formula & symmetry & system & functional & remark & volume [Å³/atom] & experiment \\
\hline
Li2MgCrF7 & Ima2 & - & PBE+U & - & 12 & - \\
rock-salt TiN & Fm-3m & [001] axis strained uniaxially by +1% & LDA & - & 9 & unstrained TiN (Fm-3m): volume 9.49 Å³/atom (diffraction) \\
SiGe3 & P3m1 & - & rSCAN & - & 22 & - \\
Ga7Te10 & R32 & - & PET-MAD-S 1.6 (machine-learned potential) & - & 32 & volume 31.10 Å³/atom (diffraction) \\
BaCuP & P63/mmc & - & PET-OMat-S (machine-learned potential) & - & 24 & - \\
B2 NiAl & - & [111] axis strained uniaxially by -1% & EAM (force field) & - & 13 & unstrained NiAl (Pm-3m): volume 11.96 Å³/atom (diffraction) \\
cinnabar-type HgTe & - & at p = 3 GPa & LDA & - & 26 & HgTe (F-43m) at ambient pressure: volume 33.50 Å³/atom (diffraction) \\
Er2Fe2GeSe8 & Cmc21 & - & PBE & - & 24 & - \\
AgCu6In5 & P3m1 & at p = 8 GPa & PBEsol & - & 16 & - \\
GaBAsP & R3m & +0.75% uniaxial strain along [1-100] & r2SCAN+rVV10 & - & 17 & - \\
CrMoN2 & P4/mmm & - & SevenNet-l3i5 (machine-learned potential) & - & 10 & - \\
RuCo2Si6 & Immm & at p = 10 GPa & PBEsol & - & 13 & - \\
TaZr3Si3Ge & Pmm2 & - & PET-MAD-S 1.6 (machine-learned potential) & - & 18 & - \\
MgBi2O5 & Cmcm & at p = 3 GPa & PBE & doubtful: the cell isn't fully relaxed & 16 & - \\
SnFCl & P4/nmm & - & AM05 & - & 19 & SnFCl (Pnma): volume 22.59 Å³/atom (diffraction) \\
LaMn2Ge2 & I4/mmm & - & LDA & - & 17 & - \\
Ti4NiCu3Al4 & Pm & - & PET-OMat-S (machine-learned potential) & - & 15 & - \\
PtSi & P213 & - & PET-OMat-S (machine-learned potential) & - & 15 & PtSi (Pnma): volume 14.79 Å³/atom (diffraction) \\
AgCl & P63mc & - & GFN1-xTB (tight binding) & - & 28 & AgCl (Fm-3m): volume 21.33 Å³/atom (diffraction) \\
CdSnSb2 & R3m & - & PBEsol & - & 34 & - \\
Ga5P2As3 & R3m & - & RPBE & - & 24 & - \\
La2YAl3O9 & Cmmm & - & PBEsol & - & 10 & - \\
Ta2NbAsO10 & Pm & - & r2SCAN & - & 13 & - \\
GeSi7 & Pm & [001] axis strained uniaxially by +2.4% & PBEsol & - & 21 & - \\